Benchmark for PdAs2 (Pa-3)

Volume. Calculations give 18.32 Å³/atom with WC, 18.76 Å³/atom with MACE-MPA-0 (machine-learned potential), 18.48 Å³/atom with PET-MAD-S 1.6 (machine-learned potential), 17.9 Å³/atom with DFT (PBEsol), 18.68 Å³/atom with PET-OMat-S (machine-learned potential), 18.18 Å³/atom with the RPA on the volume (on r²SCAN's orbitals), 19.86 Å³/atom with GAM, 18.06 Å³/atom with r²SCAN+rVV10, 18.26 Å³/atom with DFT (r2SCAN), 17.94 Å³/atom with PET-OMAD-S (machine-learned potential), 17.47 Å³/atom with DFT (LDA), 18.68 Å³/atom with DFT (PBE) and 18.87 Å³/atom with SevenNet-0 (machine-learned potential). Measurements give 17.87 Å³/atom (diffraction) and 17.81 Å³/atom (diffraction).

Lattice constant a. Calculations give 6.027 Å with DFT (r2SCAN), 6.075 Å with DFT (PBE), 5.95 Å with DFT (LDA) and 5.986 Å with DFT (PBEsol). Experiment gives 5.97 Å (C2 (pyrite type)) and 5.98 Å (pyrite).

Density. Calculations give 7.584 g/cm³ with DFT (PBE), 7.77 g/cm³ with DFT (r2SCAN), 7.86 g/cm³ with r²SCAN+rVV10, 8.081 g/cm³ with DFT (LDA) and 7.893 g/cm³ with DFT (PBEsol). In the lab it is 7.93 g/cm³ (pyrite, single crystal, calculated from the measured unit cell), 7.935 g/cm³ (pyrite, 298 K), 7.94 g/cm³ (pyrite, 298 K) and 7.9 g/cm³.